Calculated properties

rigid-ion Morse (force field) predicts that Ba2TiSnO6 [P4/mmm] (ε_biax = +1.5% in the (001) plane) has an energy relative to the unstrained structure of 4.698 meV atom⁻¹ and a ⟨σ∥⟩ (tension positive) of 3.641 GPa.
PBEsol gives NbMnB [Fmmm] a formation energy per atom of -0.26 eV atom⁻¹.
PET-OMat-S (machine-learned potential) gives NbMnN [I41md] (ε_biax = +1% in the (001) plane) a cell volume per atom of 12.6 Å³/atom.
PBEsol gives CoCuAl2 [Cmme] (+1.5% biaxial strain in the (001) plane) a calculated energy gap of 0.00 eV.
Measurements on Y2O3 (cubic, Ia-3) find a band gap of 5.6 eV. GW (G₀W₀@PBE) gives A-type Y2O3 [P-3m1] a calculated energy gap of 5.80 eV.
MACE-MPA-0 (machine-learned potential) predicts that LaMg2Al3 [P6/mmm] (same cell size and shape as LaPd2Al3) has a bulk elastic modulus of 106 GPa.
PBEsol gives zircon-type ScPO4 [I41/amd] (-1.5% uniaxial strain along [110]) a lowest ω_opt(Γ) (< 0 if imaginary) of 117.1 cm-1, an average electronic part of the relative permittivity of 3.847 and a zero-frequency electronic refractive index (directional average) of 1.962.
r2SCAN predicts that a sheet of Ge2S3Se (remark: doubtful) has an ionization energy of 6.37 eV.
In experiments on unstrained CaSb2O6 (layered structure, P-31m), the band gap is 3.6 eV. HSEsol predicts that PbSb2O6-type CaSb2O6 [P-31m] (ε_biax = +2.4% in the (10-10) plane) has a calculated energy gap of 4.36 eV.
LDA predicts that CoFePt2Ni4 [Pmmm] (-1.6% biaxial strain in the (001) plane) has a D(E) averaged from about 0.2 eV below to about 0.2 eV above EF of 1.370 states/eV per atom, an electron spin polarization in an energy window around EF of -57.59 %, a maximum site-projected spin moment of 2.690 μB, an energy relative to the unstrained structure of 6.131 meV atom⁻¹ and a ⟨σ∥⟩ (tension positive) of -5.237 GPa.
PET-OMat-S (machine-learned potential) gives SrAuAs [P63/mmc] (+3% biaxial strain in the (10-10) plane) a cell volume per atom of 26.6 Å³/atom.
PBE predicts that PdNiZn2 [Pmmm] has a cell volume per atom of 13.3 Å³/atom.
HSE06 predicts that a 2D form of AgSbBr4 has a calculated energy gap of 2.42 eV.
When SiC (F-43m) is measured, the band gap is 2.42 eV (2 K). GW (G₀W₀@PBE) predicts that 3C-SiC [F-43m] has a calculated energy gap of 2.23 eV.
LAK gives TiVN2 [Pmm2] a D(E) averaged from about 0.2 eV below to about 0.2 eV above EF of 0.777 states/eV per atom and a Fermi velocity averaged over the Fermi surface of 2.097 10⁵ m/s.
PBE+D2 predicts that GaNbSe4 [P2/m] (remark: doubtful: it includes the strain energy of another functional's geometry) has a formation energy per atom of -0.52 eV atom⁻¹.
LDA gives NaCuSe [P4/nmm] (+2% uniaxial strain along [110]) an energy relative to the unstrained structure of 0.787 meV atom⁻¹ and a longitudinal stress in uniaxial tension (+) or compression (−) of 0.843 GPa.
LAK predicts that Co6IrNi [P-6m2] has a net spin moment of 1.59 μ_B/atom.
PBEsol gives Ga3AlP4 [P3m1] (uniaxial [0001] strain of +1%) an average transverse strain of -0.174 %.
PBE predicts that vacancy-ordered double perovskite K2PtBr6 (remark: doubtful) has a hole effective mass mh* harmonically averaged over directions of 1.220 m₀.
PBE gives K2PbSnCl6 [P4/mmm] a lowest ω_opt(Γ) (< 0 if imaginary) of -60.73 cm-1.
PBE predicts that GeSi5C6 [P3m1] has a D_calc of 3.663 g/cc, a mean NN distance of 1.902 Å, an a of 3.121 Å, a cell length c of 15.32 Å and a mean distance between the germanium site and the 4 closest atoms of 1.954 Å.
PET-OMAD-S+D3(BJ) (machine-learned potential) gives InGaN2 [Pmc21] a formation energy per atom of -0.35 eV atom⁻¹.
PBE predicts that Mn2P [P-62m] (ferromagnetic) has a net spin moment of 1.15 μ_B/atom.